Simulation summary

aluminium tantalate (AlTaO₄) (space group P2/c), same cell size and shape as AlVO₄
functional: GGA-PBEsol
theoretical band gap: 3.73 eV

wurtzite CdSe (space group P63mc), -1% biaxial strain in the (10-10) plane
functional: GGA-PBEsol
energy relative to the unstrained cell: 1.310 meV/atom
mean in-plane stress, positive in tension: -0.681 GPa

PtAg₂Cu₃ (space group P-6m2)
functional: MACE-MPA-0 (machine-learned potential)
volume: 14.8 Å³ per atom

Rb₂AuAgTe₂ (space group C2/m), same cell size and shape as Rb₂AuAgSe₂
functional: r²SCAN
mean electronic relative permittivity: 5.176
long-wavelength refractive index (mean over directions): 2.275

Ti₄InGeC₂ (space group P-6m2)
functional: PET-MAD-S 1.6 (machine-learned potential)
formation energy: -0.87 eV per atom

RbSnP (space group R3m)
functional: HSE
theoretical smallest direct gap: 1.256 eV
hole mass (harmonic mean over directions): 0.385 m_e

ZrCdGa₂ (space group P4/mmm), P = 1.5 GPa
functional: HSE
theoretical band gap: 0.00 eV

TiAl₄ (space group R-3m)
functional: GGA-PBEsol
resistivity from phonons at 300 K (in the basal plane): 11.29 μΩ cm
resistivity from phonons at 300 K (along c): 48.09 μΩ cm
electron-phonon coupling constant λ: 0.563
electrons' mean free path at 300 K: 8.295 nm

MgCd₂Zn₃Te₆ (space group Pmm2)
functional: GGA-PBEsol
remark: doubtful
mean electronic relative permittivity: 8.354
mean lattice thermal conductivity at 300 K: 4.714 W/(m K)
mean lattice thermal conductivity at 300 K with a single isotope of each element: 4.813 W/(m K)
long-wavelength refractive index (mean over directions): 2.890

KIF2 (space group P63/mmc), +3% biaxial strain in the (10-10) plane
functional: PET-MAD-S 1.6 (machine-learned potential)
lowest optical phonon at the zone centre (negative if imaginary): -32.99 cm⁻¹

carborundum (SiC) (space group P4₂/mnm)
functional: DD-RSH-CAM
theoretical smallest direct gap: 4.048 eV
experiment: SiC (cubic, F-43m): smallest direct gap 6.0 eV (300 K)

Ag₂CdGeS₂Se₂ (space group Fmm2)
functional: r²SCANh
theoretical band gap: 1.13 eV

MgLa₂SiO₆ (space group I4/m)
functional: HSE
theoretical band gap: 4.90 eV

TaAu₃Al₂ (space group P4/mmm)
functional: HSE
theoretical band gap: 0.00 eV

Cs₃P (space group P6/mmm)
functional: PET-OMat-S (machine-learned potential)
formation energy: -0.11 eV per atom

γ-trisilicon tetranitride (space group Fd-3m), +3% biaxial strain in (111), no Poisson relaxation
functional: r²SCAN
theoretical band gap: 3.33 eV
experiment: unstrained Si3N4 (Fd-3m): band gap 4.85 eV (powder, soft X-ray emission and absorption)